HSE06@PBE run on CdTeMoO₆, ultrathin sheet, +0.5% biaxial strain in its plane finished: theoretical energy gap = 4.6 eV
LDA run on Bi (No. 12) finished: density of states within about 0.2 eV of the Fermi energy = 0.579 states/eV per atom
revPBE run on TiHfSr₂O₆ (No. 38) (remark: doubtful: it includes the strain energy of another functional's geometry) finished: E_form = -3.3 eV/atom
PBE+D3(BJ) run on MoTaS₂Se₂ (No. 187), +2.4% biaxial strain in the (0001) plane, other dimensions held finished: mean distance to the closest neighbouring atom = 2.514 Å, distance from molybdenum to the closest atom in its first coordination shell = 2.545 Å, d_max from Mo to its first coordination shell = 2.545 Å
PBE run on WTiO₅ (No. 38) (remark: doubtful: it includes the strain energy of another functional's geometry) finished: E_form = -2.4 eV/atom
HSEsol run on trigonal Te (No. 154), +1.2% uniaxial strain along [0001] finished: theoretical energy gap = 0.5 eV; vs measured: unstrained Te (P3121): band gap 0.34 eV (crystalline Te)
PBEsol run on AgBSi (P63/mmc), at 2.5 GPa finished: a-axis lattice constant = 3.415 Å, lattice constant c = 7.990 Å, crystal density = 6.042 g/cm3, mean distance to the closest neighbouring atom = 2.250 Å, distance from silicon to the closest atom in its first coordination shell = 1.971 Å, d_max from Si to its first coordination shell = 1.971 Å
SevenNet-0 (machine-learned potential) run on ZrSnO4 (Cmmm) finished: atomic volume = 13 Å³ per atom
PBE run on GaIn₂Sb₃ (No. 6), -3% uniaxial strain along [001] finished: d_max from In to its first coordination shell = 2.873 Å, average lateral strain = 0.798 %
MACE-MPA-0 (machine-learned potential) run on Ti3V2Ge3 (P63/mcm), +1.6% uniaxial strain along [0001] finished: atomic volume = 15 Å³ per atom
r2SCAN+rVV10 run on MoNb (P4/mmm) finished: E_form = 0.2 eV/atom
PBEsol run on ZnCdBeSe₃ (No. 156) finished: theoretical lowest direct bandgap = 1.066 eV
r2SCAN+rVV10 run on RuBiO₃ (No. 160), on the lattice of BiAlO3 (remark: doubtful) finished: largest atomic spin magnetic moment = 0.788 μ_B
PBE run on tiemannite (HgSe) finished: atomic volume = 31 Å³ per atom; vs measured: volume 27.98 Å³/atom (diffraction)
PBE run on AlCl₃ (No. 167) finished: theoretical lowest direct bandgap = 3.151 eV
PBEsol run on GeSc₂Te₄ (No. 119), +2.4% biaxial strain in the (001) plane finished: E_strain = 13.61 meV/atom, half-trace of the in-plane stress tensor (compression negative) = 3.035 GPa
r2SCAN run on NbTa₂N₃ (No. 189) finished: density of states within about 0.2 eV of the Fermi energy = 0.108 states/eV per atom
PBEsol run on SbNbO₄ (No. 65), at 12 GPa (remark: doubtful) finished: softest optical mode frequency at q = 0 (negative if unstable) = -134.8 cm-1
PBEsol run on V₂Ta₅C₆Si (No. 160) finished: E_form = -0.6 eV/atom
PBE+U run on NiCoAgF₆ (No. 102) finished: E_form = -2.0 eV/atom
PBE+U run on V2AgF8 (P21/c) finished: a-axis lattice constant = 5.934 Å, b lattice parameter = 12.07 Å, lattice constant c = 5.368 Å, conventional-cell β = 115.7 deg
r2SCAN run on Sn₈AuPd (No. 21) (remark: doubtful: it includes the strain energy of another functional's geometry) finished: E_form = -0.1 eV/atom
GW (G₀W₀@PBEsol) run on HfS₂ (No. 205) finished: theoretical lowest direct bandgap = 1.366 eV
LDA run on MoWSe₂Te₂ (No. 156), +2.25% biaxial strain in the (0001) plane finished: hole conductivity effective mass (directional harmonic mean) = 0.872 m0
PBEsol run on SnSeTe, ultrathin sheet (remark: doubtful) finished: workfunction = 5.0 eV
HSEsol run on Al₂CuInO₄ (No. 187), on the lattice of InCuGa2O4 finished: theoretical energy gap = 0.0 eV
PBE run on NiFe₂Sm (No. 166) finished: E_form = -0.1 eV/atom
SevenNet-l3i5 (machine-learned potential) run on Al₂CuTlO₄ (No. 187) finished: softest optical mode frequency at q = 0 (negative if unstable) = 27.71 cm-1
rSCAN run on β-Li₃PO₄ finished: theoretical energy gap = 6.5 eV; vs measured: Li3PO4 (Pnma): optical gap 8.37 eV (single crystal, 78 K, optical absorption edge at K = 100 cm-1)
r2SCAN run on PtTiSi₂ (No. 31) finished: density of states within about 0.2 eV of the Fermi energy = 0.387 states/eV per atom
r2SCAN run on FeCuSeTe (No. 25) finished: largest atomic spin magnetic moment = 3.227 μ_B
LDA run on TaV4N5 (R-3m), at 8 GPa finished: density of states within about 0.2 eV of the Fermi energy = 0.709 states/eV per atom